Calculated properties

crystal, symmetry, case, measured, functional, remark, result
In₂Mn₃Re₃C₂, #99, "+1% biaxial strain in the (110) plane, other dimensions held", -, DFT (PBEsol), not the ground state, net moment 0.73 μB/atom
Sn₃C₃Si₂, #156, -, -, DFT (PBEsol), -, density of states within about 0.2 eV of the Fermi level 0.216 states/eV per atom
MgCdTe2, R3m, -, -, DFT (PBEsol), -, energy of formation -0.60 eV/atom
Zn₄Pb₇BaS₁₂, #6, -, -, PET-OMat-S (machine-learned potential), -, bulk modulus 29 GPa
CdZnGe4O10, Amm2, "-2.4% biaxial strain in the (001) plane, other dimensions held", -, DFT (PBEsol), doubtful, hole mass (harmonic mean over directions) 1.244 m_e
zinc blende GaAs, #216, "-2.4% biaxial strain in the (001) plane, other dimensions held", "unstrained GaAs (zinc blende, F-43m): hole mass 0.5 m_e", DFT (PBE), -, "hole mass (harmonic mean over directions) 0.072 m_e; energy relative to the unstrained cell 13.43 meV/atom; mean in-plane stress, positive in tension -3.819 GPa"
CdFe₄Mn₃O₁₂, #12, -, -, PBE+U, -, volume 10.6 Å³/atom
Ni₂PdPtSi₄, #6, +2.4% biaxial strain in the (100) plane, -, PET-OMat-S (machine-learned potential), -, volume 14.0 Å³/atom
anatase-type ZrO₂, -, +1% biaxial strain in the (001) plane, "unstrained ZrO2 (baddeleyite, P21/c): size of the birefringence 0.07 (greatest minus least index); unstrained ZrO2 (phase not stated): electronic permittivity 4.8 (from refractive index squared), refractive index 2.05", DFT (r2SCAN), -, lowest optical phonon at the zone centre (negative if imaginary) 141.1 cm⁻¹; mean electronic relative permittivity 4.130; long-wavelength refractive index (mean over directions) 2.032; birefringence (extraordinary less ordinary index) -0.033
W₂SiC, #123, on the lattice of Ta2SiC, -, DFT (PBE), -, density of states within about 0.2 eV of the Fermi level 0.662 states/eV per atom; mean Fermi velocity 4.759 10⁵ m/s; shear modulus (Hill average) 59.82 GPa; Young's modulus (Hill average) 161.6 GPa; elastic constant C11 245.5 GPa; elastic constant C12 193.1 GPa
antiperovskite Ca3PbO, Pm-3m, -, volume 22.77 Å³/atom (diffraction), PBE+D3(BJ), -, volume 22.2 Å³/atom
ZnGeSe₂, #99, -, -, rVV10, -, energy of formation -0.09 eV/atom